First-principles data

- Ba4Pt (Pm-3m): r²SCAN+D3(BJ)-ATM density of states within about 0.2 eV of the Fermi level 0.746 states/eV per atom
- MgAg2GeS4 (I-4): r2SCAN meta-GGA elastic constant C33 73.60 GPa, elastic constant C44 19.84 GPa, Poisson's ratio (Hill average) 0.378, longitudinal speed of sound in a polycrystal 4.494 km/s, transverse speed of sound in a polycrystal 1.993 km/s, elastic Debye temperature 237.9 K
- Sc3Si (Pm-3m): TPSS formation energy -0.4 eV/atom
- InAl3N2Sb2 (R3m): r2SCAN meta-GGA density of states within about 0.2 eV of the Fermi level 0.148 states/eV per atom
- ilmenite sodium metaniobate: r²SCAN+D3(BJ)-ATM volume 13 Å³/atom [measured: volume 12.83 Å³/atom (diffraction)]
- Tl2Pb2S3 (C2/m), (001)-plane biaxial strain: +2%: r²SCAN+rVV10 lowest optical phonon at the zone centre (negative if imaginary) 31.63 cm⁻¹
- WTiS2Se2 (P3m1): r²SCAN+D3(BJ) lowest optical phonon at the zone centre (negative if imaginary) 24.94 cm⁻¹
- HfZr2C2 (R-3m): DFT (PBEsol) bulk modulus 153 GPa
- AgF2 (P21/c): PET-OMat-S (machine-learned potential) lowest optical phonon at the zone centre (negative if imaginary) 58.45 cm⁻¹
- CaMgZn2Al (I-4m2), (001)-plane biaxial strain: -1.5%: r2SCAN meta-GGA (remark: without LO-TO splitting) highest zone-center phonon 283 cm-1
- ZrPdGe2 (P4/nmm): HSE06 hybrid DFT elastic constant C44 87.27 GPa, Poisson's ratio (Hill average) 0.262, longitudinal speed of sound in a polycrystal 5.197 km/s, transverse speed of sound in a polycrystal 2.953 km/s, elastic Debye temperature 378.9 K
- Mg3Sc3Cu2 (P-62m): DFT (PBEsol) density of states within about 0.2 eV of the Fermi level 0.957 states/eV per atom
- CrGe (chromium monogermanide) (P213), (001)-plane biaxial strain: +1.5%: MS-PBEl magnetic moment 0.9 μB/atom
- SrCa3Ru4P4 (I4mm): PET-OMat-S (machine-learned potential) shear modulus (Hill average) 40.51 GPa, Young's modulus (Hill average) 99.80 GPa, highest zone-centre vibration of the computed cell 367.4 cm⁻¹, Poisson's ratio (Hill average) 0.232, longitudinal speed of sound in a polycrystal 5.013 km/s, transverse speed of sound in a polycrystal 2.962 km/s
- LiSr2LaSe4 (P2/m): DFT (PBEsol) transverse speed of sound in a polycrystal 2.342 km/s, elastic Debye temperature 256.1 K
- K2LiScI2Br4 (I4/m), (110)-plane biaxial strain: +1.5%: WC calculated smallest direct gap 2.839 eV
- LaInO3 (lanthanum indium oxide) (P63/mmc), -3% [11-20] uniaxial strain, lateral dimensions fixed: DFT (PBEsol) lowest optical phonon at the zone centre (negative if imaginary) 66.49 cm⁻¹, mean electronic relative permittivity 4.586, long-wavelength refractive index (mean over directions) 2.142
- BaNbP2O8 (C2/m), uniaxial [100] strain of +2.25%: MACE-MPA-0 (machine-learned potential) lowest optical phonon at the zone centre (negative if imaginary) 18.00 cm⁻¹
- CsTiO6Cl (P312), (0001)-plane biaxial strain: -1.2%: DFT (PBEsol) (remark: without LO-TO splitting) highest zone-center phonon 758 cm-1
- Mo2Sn3Si (Fmm2): PET-OMat-S (machine-learned potential) volume 20 Å³/atom
- SrZnO2 (strontium zincate) (Pnma): HSE06 hybrid DFT volume 14 Å³/atom [measured: volume 13.90 Å³/atom (diffraction)]
- Sr2LiO2Br (R-3m): r²SCAN+D4 lowest optical phonon at the zone centre (negative if imaginary) 53.47 cm⁻¹, mean electronic relative permittivity 3.074, long-wavelength refractive index (mean over directions) 1.753, birefringence (extraordinary less ordinary index) -0.097
- vanadium aluminium carbide MAX phase, (10-10)-plane biaxial strain: -0.5%: r2SCAN meta-GGA electron-phonon coupling constant λ 0.359, electrons' mean free path at 300 K 7.085 nm
- L21 Ni2MgSb: DFT-LDA formation energy -0.3 eV/atom